Computed values

Crystal, Symmetry, System, Method, Remark, Result, observed
Zn4MgO5, I-4, "neutral O vacancy (VO) (next to 4 Zn), periodic cell with 40 atoms", PBEsol, -, mean radial shift ⟨Δr⟩ of the defect's first neighbours (negative if inward) -0.218 Å; largest atomic shift in the host crystal 0.219 Å, -
GaSBr, Pmmn, "2D sheet, 2 layers thick", HSE06@PBE, -, EA 4.7 eV, -
In2SbAs, P-4m2, "neutral native As interstitial (As_i), periodic cell with 32 atoms", PBE, -, largest atomic shift in the host crystal 1.290 Å, -
Ga3PAs2, Imm2, "(010) surface, d_slab = 11.8 Å", r2SCAN, -, ionisation energy 5.3 eV, -
Hf3Zr2S10, C2/m, "sheet, 1 layer", r²SCAN+D3(BJ), -, E_form -1.8 eV per atom, -
Al2PAs, Pmn21, "(110) surface, d_slab = 10.2 Å", PBE, -, EA 3.6 eV, -
Pd4La2As3P, Amm2, -, SevenNet-0 (machine-learned potential), -, largest normal-mode wavenumber at the simulation cell's Brillouin-zone center 270.9 1/cm; LaPd2As2–LaPd2P2 mixing energy (I4/mmm endmembers as reference) -6.267 meV atom⁻¹, -
CoMn, Pm-3m, "(110) surface, d_slab = 9.9 Å", PBEsol, -, mean distance to the closest neighbouring atom 2.377 Å; film thickness measured between the outermost atomic centers 8.016 Å; minimum nearest-neighbour distance 2.310 Å, -
MnPbO4, Cmmm, biaxially strained by -1.2% in the (001) plane (tetragonal {001}), PBE0, -, theoretical maximum gap around the Fermi energy 0.958 eV; theoretical highest occupied to lowest unoccupied eigenvalue gap 0.958 eV; largest on-site spin moment 3.093 μ_B, -
monoclinic InSe, C2/m, "sheet, 2 layers", PBE+D3, -, cleaving energy 0.5 J m⁻², -
Si3GeO8, C2, -, revPBE+D3(BJ), doubtful: it includes the strain energy of another functional's geometry, E_form -2.4 eV per atom, -
RhLaGe3, I4mm, "(100) surface, d_slab = 6.6 Å", r2SCAN, -, mean distance to the closest neighbouring atom 2.583 Å; film thickness measured between the outermost atomic centers 4.626 Å; minimum nearest-neighbour distance 2.361 Å, -
L12 Pt3Mn, Pm-3m, "(111) surface, d_slab = 6.7 Å", PBEsol, -, mean distance to the closest neighbouring atom 2.711 Å; film thickness measured between the outermost atomic centers 4.564 Å; minimum nearest-neighbour distance 2.692 Å, -
ZnPd4Mn, P21/m, "(010) surface, d_slab = 4.1 Å", PBE, not the ground state; doubtful, spin polarization near the Fermi level -5.53 %, -
InP, -, "(110) surface, d_slab = 10.4 Å", PBEsol, -, ionisation energy 5.2 eV, "ionisation energy = 5.69 eV (zincblende, (110) face, 300 K, photoemission)"
Ni, -, -, LDA, -, electronic density of states near the Fermi level (within about 0.2 eV) 1.653 states/eV per atom; mean Fermi speed 2.886 10⁵ m/s; spin polarization near the Fermi level -79.59 %; largest on-site spin moment 0.620 μ_B, "ordered moment = 0.62 μB (for Ni, neutron scattering)"
Al3GaSc2N6, C2/m, -, PBE, doubtful: it includes the strain energy of another functional's geometry, E_form -1.2 eV per atom, -
Al2B3N5, C2, "(100) surface, d_slab = 6.3 Å", PBEsol, -, EA 2.5 eV, -
In5AlN6, P3m1, "Pb substituting for In (site 1 of 5), 1 in 15", PW91, -, theoretical highest occupied to lowest unoccupied eigenvalue gap 0.000 eV, -
MoH, P42/mmc, "F replacing H (FH), 25% F substitution", PBE, -, electronic density of states near the Fermi level (within about 0.4 eV) 0.519 states/eV per atom, -
SnTiS4, Cm, "2D sheet, 2 layers thick", PBE+D3(BJ), doubtful, work function 6.3 eV, -
Cs2CdClF3, Immm, -, PBE+D3(BJ), -, V/N 25 Å³/atom, -
GaIn5P6, P31m, -, PBE+D3, -, directional harmonic mean hole mass ⟨1/m_h*⟩⁻¹ 0.136 m₀, -
ZrHfCN, P3m1, "neutral C antisite on the N site (CN), periodic cell with 36 atoms", r2SCAN, -, electronic density of states near the Fermi level (within about 0.4 eV) 0.287 states/eV per atom, -